[TASK] Fe4SiGe3 (space group Im-3m): theoretical band gap = 0.0 eV
[PBEsol] In₂B₄PSb₅ (space group P3m1), (0001)-plane biaxial strain: -1.5%: density of electronic states g(E) within roughly 0.4 eV on either side of the Fermi level = 0.321 states/eV per atom
[SevenNet-0 (machine-learned potential)] CoNi₅ (space group P6̄2m): volume per atom = 11 Å^3/atom
[TPSS] B3 beryllium sulfide, (001)-plane biaxial strain: -1%: average electron effective mass = 0.36 m0
[MACE-MPA-0 (machine-learned potential)] CdIn₂O₄ (cadmium indate) (space group P4̄2m): volume per atom = 18 Å^3/atom; vs measured: CdIn2O4 (Fd-3m): volume = 13.75 Å³/atom (diffraction)
[EAM (force field)] L12 PtCo₃: longitudinal sound velocity vl (polycrystalline) = 4.523 km s⁻¹, vt (polycrystal) = 2.049 km s⁻¹, Debye temperature ΘD from the average sound velocity = 301.6 K
[r2SCAN] RuNi₃Cu₄ (space group P4̄m2): magnetization M = 0.5 μB per atom
[r2SCAN] Ca₄MgCdP₂As₂ (space group Cm), (001)-plane biaxial strain: +1%: harmonic mean of the directional hole effective masses = 0.397 m0, strain energy = 1.552 meV atom⁻¹, direction-averaged in-plane stress σip (positive for tension) = 1.062 GPa
[rev-vdW-DF2] orthorhombic copper germanate: density of electronic states g(E) within roughly 0.2 eV on either side of the Fermi level = 0.249 states/eV per atom, electron spin polarization in an energy window around EF = -42.32 %, largest atomic spin magnetic moment = 0.584 Bohr magnetons
[SevenNet-l3i5 (machine-learned potential)] GdSbSO₂ (space group Cm): lowest ω_opt(Γ) (< 0 if imaginary) = 51.90 cm^-1
[r2SCAN] WMoPt₂ (space group P4/mmm): bulk modulus = 306 GPa
[r2SCAN] WV4 (space group I4/m), +2% biaxial strain in the (001) plane: volume per atom = 14 Å^3/atom
[PBEsol] ScAu₃O₆ (space group P1̄) (remark: doubtful: two programs disagree under PBEsol): harmonic mean of the directional hole effective masses = 2.568 m0
[r2SCAN] Sc₆C (space group P3̄1m) (remark: doubtful): average nearest-neighbor distance ⟨dNN⟩ = 2.261 angstrom
[SCAN+rVV10] In₂GeCl₆ (space group P3̄m1): E_form = -1.0 eV per atom
[PBEsol] rock-salt YAs (space group Fm-3m): density of electronic states g(E) within roughly 0.2 eV on either side of the Fermi level = 0.117 states/eV per atom, Voigt–Reuss–Hill shear modulus = 53.99 GPa, aggregate Young's modulus Y (VRH) = 133.0 GPa, second-order elastic constant C11 = 199.9 GPa, second-order elastic constant C12 = 24.05 GPa, second-order elastic constant C44 = 38.52 GPa